DFT results

Task: estimate the optB88-vdW result for a neutral Ga vacancy (site 1 of 2) in hexagonal InGa$_{2}$P$_{3}$ [P6$_{3}$mc, hexagonal] (36-atom supercell).
Answer: calculated ε(lowest unoccupied) − ε(highest occupied) 0.000 eV

Q: What does HSE06@PBE give for a sheet of 1T-HfS2 [P-3m1] (3 layers)?
A: The electron affinity (EA) is 4.9 eV.

Task: estimate the DFT (LDA) result for the (010) surface of CdZnSSe [Pmc21] (21.1 Å film).
Answer: valence band maximum below the vacuum level 5.9 eV

Q: What does DFT-PBE give for rhombohedral B$_{2}$CTe [R3m, rhombohedral]?
A: The DOS within ~0.4 eV of E$_{F}$ is 0.208 states/eV per atom.

Q: What does rSCAN give for a (10$\bar{1}$0) slab of rhombohedral MgZnO$_{2}$ [R$\bar{3}$m, rhombohedral] (slab thickness = 5.2 Å)?
A: The valence band maximum below the vacuum level is 4.1 eV.

Task: estimate the HSE06@PBE result for a 2D form of orthorhombic plumbous bromide (PbBr$_{2}$) [Cmce, orthorhombic] (N = 3 layers).
Answer: electron affinity (EA) 4.0 eV

Q: What does DFT-PBEsol give for the (100) surface of PtPdSi [I-4m2] (10.1 Å film)?
A: The work function is 5.1 eV.

Task: estimate the LAK result for a 2D form of bismuth(III) bromide (BiBr$_{3}$).
Answer: valence band maximum below the vacuum level 7.7 eV

Task: estimate the DFT-PBEsol result for orthorhombic InAlGaAs$_{3}$ [C222$_{1}$, orthorhombic].
Answer: formation energy from the elements -0.3 eV/atom

Task: estimate the DFT-PBEsol result for a 2D form of Ga$_{2}$SeS (remark: doubtful).
Answer: electron affinity (EA) 3.8 eV

Experimentally, bulk Y2O3 (Ia-3) has an optical gap of 5.61 eV (polycrystal, Tauc analysis of the UV absorption edge).
Q: What does WC give for a (0001) slab of hexagonal yttrium sesquioxide [P$\bar{3}$m1, trigonal] (slab thickness = 11.8 Å)?
A: The calculated band-gap energy is 4.2 eV.

Q: What does LAK give for the monoclinic ordered In0.25Ga0.25Al0.5Sb(010) surface [Cm] (4.4 Å thick layer)?
A: The valence band maximum below the vacuum level is 5.1 eV.

Q: What does DFT (LDA) give for a (11$\bar{2}$0) slab of hexagonal niobium monophosphide (NbP) [P$\bar{6}$m2, hexagonal] (slab thickness = 11.6 Å)?
A: The work function is 4.3 eV.

Q: What does DFT-r2SCAN give for triclinic Bi$_{2}$V$_{2}$O$_{7}$Cl [P1, triclinic] (short dopant–dopant distance)?
A: The cell spin magnetic moment is 2 μ_B, the maximum atom-resolved spin moment is 1.353 μ_B and the E(pair) − E(isolated defects) is -0.258 eV.

Q: What does DFT-PBE give for Fe2Co6PdPtNi6 [I-42m]?
A: The DOS within ~0.4 eV of E$_{F}$ is 1.124 states/eV per atom, the spin polarization around the Fermi energy is -53.09 % and the maximum atom-resolved spin moment is 2.613 μ_B.

Task: estimate the DFT-PBEsol result for a (11$\bar{2}$0) slab of rhombohedral GaAlNP [R3m, rhombohedral] (slab thickness = 10.3 Å).
Answer: surface energy per unit area 0.4 J/m2